Calculated properties

1. MnFe<sub>3</sub>Pt<sub>2</sub>Co<sub>2</sub> (Pmmm, orthorhombic): PET-OMat-S (machine-learned potential) formation energy -0.09 eV/atom
2. TeSe (P3221), +0.8% biaxial strain in the (0001) plane: PBE+D3(BJ) (remark: without LO-TO splitting) highest zone-center phonon 175 cm-1
3. InS (I4/mcm, tetragonal): PET-OMAD-S (machine-learned potential) volume 24.0 Å³/atom [measured: InS (Pnnm): volume 23.29 Å³/atom (diffraction)]
4. AgNi2Al (P3m1), -3.6% biaxial strain in the (10-10) plane, other dimensions held: PBE density of states within about 0.2 eV of the Fermi level 0.869 states/eV per atom, mean Fermi velocity 2.714 10⁵ m/s, spin polarisation near the Fermi level -19.66 %, largest spin moment on one atom 0.171 μB, energy relative to the unstrained cell 37.33 meV/atom, mean in-plane stress, positive in tension -13.31 GPa
5. YScGa<sub>4</sub>N<sub>6</sub> (Cm, monoclinic), +1.6% biaxial strain parallel to (100): LDA hole mass (harmonic mean over directions) 1.335 m_e
6. ZrHf<sub>3</sub>Si<sub>4</sub> (Pmm2, orthorhombic): PBE volume 17.9 Å³/atom
7. SnPbSeTe (Pm, monoclinic): LDA volume 29.2 Å³/atom
8. Nb<sub>2</sub>MoReSeS<sub>7</sub>, 2D sheet, in-plane ε<sub>xx</sub> = ε<sub>yy</sub> = +3%: revPBE computed band gap 0.00 eV
9. CdFeSSe (Cm, monoclinic): r2SCAN (remark: doubtful: it includes the strain energy of another functional's geometry) formation energy -0.52 eV/atom
10. FeAs (P6<sub>3</sub>/mmc, hexagonal): PBE (remark: not the ground state) density 7.681 g/cm³, mean distance to the nearest neighbour 2.438 Å, lattice constant a 3.653 Å, lattice constant c 4.893 Å, mean distance from the Fe site to its 8 nearest neighbours 2.440 Å [measured: FeAs (orthorhombic, Pnma): density 7.85 g/cm³]
11. zinc-blende AlP (F-43m), +2.4% biaxial strain in the (110) plane, other dimensions held: PET-MAD-S 1.6 (machine-learned potential) lowest optical phonon at the zone centre (negative if imaginary) 404.5 cm⁻¹
12. rock-salt NaBr (Fm-3m, cubic): RPBE volume 29.6 Å³/atom [measured: volume 26.64 Å³/atom (diffraction)]
13. FeNbAs<sub>2</sub>Cl<sub>2</sub> (P-6m2, hexagonal), AFM, alternating (10-10) planes: PBE+D3(BJ) density of states within about 0.4 eV of the Fermi level 0.497 states/eV per atom, largest spin moment on one atom 1.254 μB, energy relative to the ferromagnetic start -24.72 meV per Fe atom
14. Mg<sub>2</sub>GeSiO<sub>6</sub> (Cc, monoclinic): r2SCAN electron effective mass 0.46 m_e
15. Pt<sub>4</sub>S<sub>3</sub>Se<sub>4</sub>Te (Pm, monoclinic), +1% biaxial strain parallel to (001): rev-vdW-DF2 lattice constant a 7.415 Å, lattice constant b 3.717 Å, lattice constant c 9.464 Å, density 8.405 g/cm³, mean distance to the nearest neighbour 2.389 Å, shortest distance from Te to its first shell of neighbours 2.598 Å
16. InScSTe<sub>2</sub>, 2D sheet: PBE (remark: doubtful) ionization potential 4.90 eV
17. Ni: PBEsol volume 10.4 Å³/atom [measured: volume 10.94 Å³/atom (diffraction)]
18. TaInSe<sub>2</sub> (P-6m2, hexagonal): SevenNet-0 (machine-learned potential) formation energy -0.66 eV/atom
19. Co2SiGe (P4/mmm), -1% uniaxial strain along [110]: LDA density of states within about 0.2 eV of the Fermi level 0.913 states/eV per atom, mean Fermi velocity 2.887 10⁵ m/s, spin polarisation near the Fermi level -33.41 %, largest spin moment on one atom 0.368 μB, energy relative to the unstrained cell -0.126 meV/atom, uniaxial stress, positive in tension 0.897 GPa
20. GaInSb<sub>2</sub> (P3m1, trigonal): MS2 formation energy -0.08 eV/atom
21. HfZr6TiN8 (P2/m), +1.5% uniaxial strain along [010]: r2SCAN volume 11.8 Å³/atom
22. L12 PtNi<sub>3</sub>: WC volume 11.8 Å³/atom
23. WVO<sub>4</sub> (Cmmm, orthorhombic), under 8 GPa pressure: PBEsol volume 10.0 Å³/atom
24. gamma-Si3N4 (Fd-3m), +1.5% biaxial strain in the (001) plane: LDA energy relative to the unstrained cell 6.693 meV/atom, mean in-plane stress, positive in tension 8.697 GPa
25. Sn<sub>2</sub>CGe (P3m1, trigonal): LDA bulk modulus 81 GPa
26. LiAlO2 (P41212), -1.6% biaxial strain in the (001) plane: PBE hole mass (harmonic mean over directions) 2.442 m_e, energy relative to the unstrained cell 2.166 meV/atom, mean in-plane stress, positive in tension -1.991 GPa
27. delta-AuSn (P6<sub>3</sub>/mmc, hexagonal), under 4 GPa pressure: LDA density of states within about 0.2 eV of the Fermi level 0.307 states/eV per atom, mean Fermi velocity 11.37 10⁵ m/s
28. RuPtNi<sub>2</sub>Si<sub>4</sub> (Pm, monoclinic), uniaxial strain ∥ [100]: +3%: r2SCAN density of states within about 0.2 eV of the Fermi level 0.264 states/eV per atom
29. CaY<sub>2</sub>CrO<sub>6</sub> (R-3, rhombohedral), under 4 GPa pressure: PET-OMat-S (machine-learned potential) volume 12.7 Å³/atom
30. SiGe (P-6m2, hexagonal), +0.8% biaxial strain parallel to (0001): r2SCAN lowest optical phonon at the zone centre (negative if imaginary) 77.01 cm⁻¹
31. h-BN, ε = -2.4% along [1-100], all other strain components zero: SCAN electron effective mass 0.54 m_e
32. Pb<sub>2</sub>CuCdO<sub>4</sub> (P4/mmm, tetragonal), under 1.5 GPa pressure: LDA+U density of states within about 0.2 eV of the Fermi level 0.104 states/eV per atom